Simulation summary

indium(II) sulfide, 2D form
functional: PBEsol
CBM effective mass: 0.24 mₑ

tetragonal TaW2Cr2 intermetallic (I4/mmm, no. 139)
functional: MACE-MPA-0 (machine-learned potential)
formation enthalpy: 0.05 eV atom⁻¹

rhombohedral BeK4PAs (R3m, no. 160), [1-100], [0001] shear strain component = +1.12%
functional: PBE
strain energy: 0.054 meV/atom
τ_shear: 0.047 GPa

InAl3N3As (P3m1), on the lattice of InGa3N3As
functional: LDA
remark: doubtful: the k-mesh, or the interpolation on it, may be too coarse
near-Fermi-level density of states (DOS, window half-width ≈ 0.2 eV): 0.128 states/eV per atom

monoclinic zirconium platinum sulfide (ZrPtS4) (C2/m, no. 12)
functional: optB88-vdW
calculated energy band gap: 0.55 eV

orthorhombic In2TeS (Fmmm, no. 69), -1% biaxial strain parallel to (100)
functional: PBE
strain energy: 0.809 meV/atom
mean in-plane normal stress in the tension-positive convention: -0.403 GPa

trigonal magnesium zinc oxide (Mg2ZnO3) (P3m1, no. 156), -1.6% biaxial strain parallel to (0001)
functional: LDA
cell length a: 3.187 Å
cell parameter along the c axis: 15.45 Å
crystallographic density Dx: 3.960 g cm⁻³
average nearest-neighbour interatomic distance: 1.941 Å
minimum first-shell distance around O: 1.930 Å
distance from O to its farthest first-shell neighbor: 1.961 Å

cubic rubidium lithium tantalum oxide (RbLiTa2O6) (Fm-3m, no. 225), under 2.5 GPa pressure
functional: TASK
calculated minimum direct band gap: 3.244 eV

trigonal cadmium zinc sulfide (CdZnS2) (P3m1, no. 156), +0.75% [1-100] uniaxial strain
functional: Stillinger-Weber (force field)
V/N: 22.2 Å^3/atom

NiAs-type chromium monoselenide (P6_3/mmc, no. 194)
functional: r²SCAN
remark: not the ground state; doubtful: it includes the strain energy of another functional's geometry
formation enthalpy: -0.69 eV atom⁻¹

tetragonal zirconium vanadium hydride (ZrV2H4) (I4_1/a, no. 88)
functional: PBEsol
near-Fermi-level density of states (DOS, window half-width ≈ 0.4 eV): 0.509 states/eV per atom

orthorhombic Ag3Cu3In2 intermetallic (Pmm2, no. 25)
functional: PET-OMat-S (machine-learned potential)
lowest optical phonon frequency at Γ (imaginary shown as negative): 62.59 cm-1

monoclinic strontium aluminum hafnium oxide (SrAl6HfO12) (C2, no. 5)
functional: LDA
calculated energy band gap: 3.22 eV

orthorhombic hafnium germanate (Cmmm, no. 65)
functional: MACE-MPA-0 (machine-learned potential)
V/N: 11.2 Å^3/atom
experiment: HfGeO4 (I41/a): volume = 10.34 Å³/atom (diffraction)

trigonal W2STe3 (P3m1, no. 156)
functional: PBE
remark: doubtful: it includes the strain energy of another functional's geometry
formation enthalpy: -0.21 eV atom⁻¹

monoclinic gold lead sulfide (Au2PbS3) (Cc, no. 9)
functional: PBE
hole eff. mass (directional harmonic avg.): 0.394 mₑ

orthorhombic TiSiC2 (Pmm2, no. 25), cell parameters taken from PbSiC2
functional: rev-vdW-DF2
near-Fermi-level density of states (DOS, window half-width ≈ 0.2 eV): 0.664 states/eV per atom
Fermi velocity averaged over the Fermi surface: 2.849 10⁵ m/s

orthorhombic barium titanium lead oxide (Ba2TiPbO6) (Amm2, no. 38), -4.5% [100] uniaxial strain
functional: PBEsol
calculated minimum direct band gap: 1.721 eV

monoclinic scandium gallium yttrium nitride (ScGa2Y3N6) (C2/m, no. 12)
functional: SevenNet-0 (machine-learned potential)
formation enthalpy: -1.15 eV atom⁻¹

γ′-Co3Ta
functional: PBE
lowest optical phonon frequency at Γ (imaginary shown as negative): 165.1 cm-1

trigonal Hg2AsCl (P3m1, no. 156)
functional: PBE+D3(BJ)
V/N: 26.8 Å^3/atom

CsCl-type CoTi
functional: vdW-DF-cx
magnetization M: 0.33 Bohr magnetons per atom

hexagonal SrBaGe2S6 (P-6m2, no. 187)
functional: SevenNet-l3i5 (machine-learned potential)
V/N: 23.5 Å^3/atom

hexagonal Y3CCl5 (P-62m, no. 189)
functional: PBEsol
V/N: 22.5 Å^3/atom